Calculated properties

## Li3BaP2 (C2/m)
r2SCAN results
energy offset between the first and second valence bands: 0.19 eV

## CeSe4Br6 (P-1)
r2SCAN+rVV10 results
shortest Se–Se distance: 2.32 Å
nearest-neighbour bond length d(Ce–Br): 2.74 Å

## ZrNb3Sn2C2 (P3m1), recoil-free γ-ray resonance absorption by tin-119
r2SCAN results
average Mössbauer isomer shift (IS) referenced to CaSnO3 or SnO2: 1.99 mm/s

## LaY2Al (P4/mmm)
r2SCAN results
ρ × λ (worst axis): 50.2 ×10⁻¹⁶ Ω m²

## GeTe (Cmcm)
r2SCAN+rVV10 shifted to the HSE06 gap results
optical absorption edge at 10 μm⁻¹ (direct transitions only): 0.91 eV
ideal solar cell efficiency for a 0.5 μm thick absorber with direct absorption only: 11.6 %

## Mg2MnIrO6 (R3)
r2SCAN+U results
site-resolved magnetic moment (Mn): 3.16 μ_B
site-resolved magnetic moment (Ir): -0.64 μ_B

## Rb2RhCl6 (Fm-3m)
r2SCAN+rVV10 results
450 nm reflectance: 17 %
550 nm reflectance: 13 %
633 nm reflectance: 10 %
650 nm reflectance: 10 %

## Sr2Ag2Al3 (C2/m)
r2SCAN results
N(E_F): 0.42 per eV per atom

## YbRh2Si2 (I4/mmm)
r2SCAN results
μ_0M_s: 0.034 T
degree of spin polarisation at the Fermi energy: -51 %

## titanite-type CaAlTaO5
r2SCAN results
V/N: 12.6 A^3/atom
expt.: CaAlTaO5 (P21/c): volume = 12.47 Å³/atom (170 K, diffraction)

## SnWF6 (C2/c)
r2SCAN+U results
net magnetic moment μ: 0.25 μ_B/atom

## Fe2NiB2 (P4/mbm)
r2SCAN results
average Bader volume per Fe atom: 8.8 Å3
average Bader volume per Ni atom: 9.9 Å3
average Bader volume per B atom: 7.7 Å3